{"compound": "Hf2Mn4Al3", "space_group": "P-3m1", "system": "spins alternating (11-20) planes", "method": "MS-B86bl", "calculated bandgap [eV]": 0.0}
{"compound": "C₁₆H₁₆N₂Se₄", "space_group": "P1̄, triclinic", "system": "in the unit cell of C₁₆H₁₆N₂S₄", "method": "r²SCAN+D3(BJ)", "average distance from each atom to its closest neighbor [Å]": 1.214, "average Se-site bond length (first coordination sphere) [Å]": 1.868}
{"compound": "C₁₄H₈Se₂", "space_group": "Pbca, orthorhombic", "system": "under an applied pressure of 1 GPa", "method": "HSE06+D3", "a-axis lattice constant [Å]": 6.399, "unit-cell parameter b [Å]": 8.831, "c-axis lattice parameter [Å]": 18.46, "crystal density [g/cm^3]": 2.128, "average distance from each atom to its closest neighbor [Å]": 1.226, "shortest Se–neighbor distance in the first coordination shell [Å]": 1.867, "observed": "C14H8Se2 (Pbca): a = 6.542, b = 9.1, c = 19.268 Å (293 K, diffraction, on the paper's own axes)"}
{"compound": "Cr5Al2CN2", "space_group": "R-3m", "method": "PBEsol+DMFT", "remark": "not the ground state", "maximum dynamically screened moment of a d shell in the paramagnetic state [μ_B]": 2.621, "max. instantaneous d moment [μ_B]": 2.947}